[DFT (PBE)] NaSb (P21/c), -3% uniaxial strain along [100]: mean electron mass = 0.25 m_e
[DFT (PBE)] LiMg6GaO8 (P4/mmm), +2% uniaxial strain along [110]: mean electron mass = 0.42 m_e
[PBE+D3(BJ)] CdSn2ZnO4 (I4mm): mean electron mass = 0.49 m_e
[PBE+D3(BJ)] WMo3S8 (Pmm2) (remark: doubtful): mean electron mass = 0.67 m_e
[DFT (LDA)] ScInN2 (P4/mmm), uniaxial ε_[110] = +1%, ε_⊥ = 0 (remark: doubtful): mean electron mass = 0.22 m_e
[DFT (PBE)] ScGaN2 (P3m1), +1.8% shear strain between [11-20] and [0001]: mean electron mass = 0.27 m_e
[DFT (PBEsol)] cubic BTO (Pm-3m), -1.5% equibiaxial strain in (001): mean electron mass = 0.55 m_e; vs measured: BaTiO3 (P4mm): electron mass = 6.5 m_e (n-type)
[DFT (LDA)] InGa2Al2As5 (Cm): mean electron mass = 0.03 m_e
[DFT (r2SCAN)] gamma-GaSe (R3m): mean electron mass = 0.14 m_e; vs measured: GaSe (phase not stated): electron mass = 0.3 m_e (along c, direct-gap conduction band minimum)
[WC] K5Cl3Br2 (R-3m): mean electron mass = 0.42 m_e
[SCAN] CdMgZn2Se4 (P-42m), +1.6% equibiaxial strain in (110): mean electron mass = 0.13 m_e
[DFT (PBEsol)] BaPbZr2O6 (Pmm2): mean electron mass = 0.62 m_e
[rev-vdW-DF2] PI3 (phosphorus triiodide) (R-3), at p = 4 GPa: mean electron mass = 0.29 m_e
[GLLB-SC] MgZnTe2 (P3m1), -1.2% equibiaxial strain in (0001): mean electron mass = 0.15 m_e
[DFT (PBEsol)] K3TaNb2O9 (P4mm): mean electron mass = 0.40 m_e
[DFT (PBEsol)] K2ZrO3 (potassium zirconate) (Pnma), +2.25% shear deformation between [001] and [010]: mean electron mass = 0.52 m_e
[AM05] wurtzite InP (P63mc): mean electron mass = 0.05 m_e; vs measured: InP (P63mc): electron mass = 0.078 m_e (nanostructure, along c, magneto-photoluminescence up to 29 T)
[AM05] KLiTa2O6 (R3): mean electron mass = 2.66 m_e
[DFT (LDA)] 4H-silicon carbide, +1% equibiaxial strain in (11-20): mean electron mass = 0.36 m_e; vs measured: unstrained SiC (4H, P63mc): electron mass = 0.4 m_e (per valley with 3 valleys, used for Richardson constant on (0001))
[DFT (PBEsol)] Mg4CdS5 (I-4m2): mean electron mass = 0.25 m_e
[DFT (r2SCAN)] MgPb2TeO6 (Fm-3m): mean electron mass = 0.49 m_e
[DFT (LDA)] cubic hafnia (Fm-3m): mean electron mass = 0.78 m_e
[TPSS] monoclinic indium germanate, uniaxial [010] strain of +2%: mean electron mass = 0.24 m_e
[DFT (PBEsol)] MgZnSi2O6 (Cm), uniaxial ε_[010] = +2%, ε_⊥ = 0: mean electron mass = 0.38 m_e